Computed values

GFN1-xTB (tight binding) run on monoclinic CSi₇ (Cm) finished: volume = 18.9 Å³ per atom
DFT (PBEsol) run on tetragonal CoNi₂Si₆ (I4/mmm) finished: volume = 12.8 Å³ per atom
DFT (PBE) run on hexagonal Sn₆SiO₈ (P6₃mc), -0.5% [0001] uniaxial strain finished: mean transverse strain = 0.123 %
DFT (r2SCAN) run on Al3AsSb2 (P3m1) finished: lattice constant a = 4.255 Å, lattice constant c = 10.44 Å, density = 4.054 g/cm³, mean distance to the nearest neighbour = 2.567 Å
DFT (PBE) run on Mg5Cd2O7 (C2/m), -3% biaxial strain in the (001) plane finished: computed smallest direct gap = 2.700 eV
DFT (PBEsol) run on hexagonal MgIr₆Ga₆ (P6/mmm) finished: volume = 15.6 Å³ per atom
MS2 run on tetragonal AlNbO₄ (P4̄m2), cell parameters taken from ScNbO₄ finished: computed band gap = 1.88 eV
MACE-MPA-0 (machine-learned potential) run on Eu4Ag3InAs4 (P-6m2), at 1.5 GPa finished: volume = 24.3 Å³ per atom
DFT (LDA) run on monoclinic Cu₂InGaO₄ (P2/m), -3% [100] uniaxial strain, lateral dimensions fixed finished: lowest optical phonon at the zone centre (negative if imaginary) = 40.76 cm⁻¹
optB88-vdW run on cubic NaPb₂O₆I (Fm3̄m) finished: mean electron effective mass = 0.85 electron masses
DFT (r2SCAN) run on Ru3Ir (Pmm2), -1.5% biaxial strain in the (010) plane finished: density of states within about 0.2 eV of the Fermi level = 0.780 states/eV per atom, mean Fermi velocity = 6.084 10⁵ m/s, energy relative to the unstrained cell = 15.53 meV/atom, mean in-plane stress, positive in tension = -12.25 GPa
DFT (PBE) run on cubic GaSb (Pa3̄) finished: density of states within about 0.4 eV of the Fermi level = 0.172 states/eV per atom
PBE+D3(BJ) run on trigonal NbWSe₃Te (P3m1), +2.25% isotropic strain within the (0001) plane finished: strain normal to the (0001) plane = -0.902 %
DFT (PBE) run on BaSrTa2O6 (P4/mmm), -0.8% uniaxial strain along [100] (remark: doubtful: the k-mesh, or the interpolation on it, may be too coarse) finished: density of states at the Fermi level = 0.252 states/eV per atom
DFT (PBEsol) run on orthorhombic TeSeMoO₉ (Amm2) (remark: doubtful) finished: density of states within about 0.4 eV of the Fermi level = 0.287 states/eV per atom
HSE06@PBE run on monoclinic In₅S₅Cl (P2₁/m), +1.5% isotropic strain within the (001) plane finished: computed band gap = 1.84 eV
hybrid DFT (HSE06) run on Ga2TeSe (R3m) finished: computed smallest direct gap = 0.977 eV [measured: GaTe0.5Se0.5 (alloy, monoclinic, C2/m): band gap = 1.8 eV (nanostructure, photoluminescence)]
DFT (PBE) run on cubic NdNiO₃ (Pm3̄m) finished: density = 7.636 g/cm³, mean distance to the nearest neighbour = 2.054 Å, lattice constant a = 3.793 Å, mean distance from the Ni site to its 6 nearest neighbours = 1.897 Å
DFT (PBEsol) run on monoclinic Co₄GeSi₃ (P2₁) finished: formation energy = -0.61 eV per atom
DFT (PBEsol) run on WMoAl10 (P312), +6.75% shear strain between [11-20] and [1-100] finished: computed band gap = 0.00 eV
revPBE run on hexagonal Ta₂Al₃C₄ (P6₃/mmc) finished: density of states within about 0.4 eV of the Fermi level = 0.135 states/eV per atom
DFT (PBEsol) run on orthorhombic LaBa₂Cu₃O₇ finished: density = 6.785 g/cm³, mean distance to the nearest neighbour = 2.095 Å, lattice constant a = 3.849 Å, lattice constant b = 3.912 Å, lattice constant c = 11.64 Å, mean distance from the La site to its 8 nearest neighbours = 2.490 Å [measured: a = 3.923, c = 11.782 Å (La-123 structure, X-ray diffraction, on the paper's own axes)]
MACE-MPA-0 (machine-learned potential) run on rhombohedral Al₂S₃ (R3̄c) finished: lowest optical phonon at the zone centre (negative if imaginary) = 160.1 cm⁻¹
DFT (PBE) run on MnFe2Co (C2/m), -2.4% uniaxial strain along [100] finished: lattice constant a = 8.320 Å, lattice constant b = 4.016 Å, lattice constant c = 5.722 Å, density = 8.302 g/cm³, mean distance to the nearest neighbour = 2.410 Å, shortest distance from Mn to its first shell of neighbours = 2.406 Å
PBE+D3(BJ) run on alpha-quartz SiO₂ (P3₁21) finished: volume = 12.1 Å³ per atom [measured: volume = 12.56 Å³/atom (diffraction)]
DFT (PBE) run on CdZn4Se5 (I-4m2), -1.2% biaxial strain in the (001) plane finished: hole mass (harmonic mean over directions) = 0.205 m_e, energy relative to the unstrained cell = 1.685 meV/atom, mean in-plane stress, positive in tension = -0.816 GPa
DFT (PBE) run on orthorhombic BaBr2 (Pnma) finished: computed band gap = 4.42 eV
DFT (PBEsol) run on trigonal Zn₂SSe (P3m1), +3% isotropic strain within the (0001) plane finished: energy relative to the unstrained cell = 15.02 meV/atom, mean in-plane stress, positive in tension = 3.863 GPa
DFT (PBE) run on orthorhombic Zn₃PBi (Pmm2), +1.6% isotropic strain within the (001) plane (remark: doubtful) finished: energy relative to the unstrained cell = 1.806 meV/atom
DFT (r2SCAN) run on SnSSe (Cc), +1.6% uniaxial strain along [010], other dimensions held (remark: doubtful) finished: hole mass (harmonic mean over directions) = 1.052 m_e
PBE+U run on monoclinic Cs₂TlCoF₆ (C2/m) finished: net magnetic moment = 0.40 μB per atom
DFT (PBE) run on trigonal GeSiC₂ (P3m1), +1% isotropic strain within the (0001) plane finished: energy relative to the unstrained cell = 3.505 meV/atom, mean in-plane stress, positive in tension = 4.953 GPa